Formula	Space group	System	Functional	Calculated band gap [eV]	observed
CuC4N2H4Cl2	C2/m	at 3 GPa	PBEsol+D3(BJ)	0.2	-
Mg4ZnO5	I4/mmm	at 12 GPa	hybrid DFT (HSE06)	5.1	-
Hf3PtSe8	P-3m1	-0.8% biaxial strain in the (0001) plane	HSEsol+SOC	0.6	-
cinnabar (mercuric sulfide)	P3_221	-	DD-r2SCANH	2.3	band gap = 2.0 eV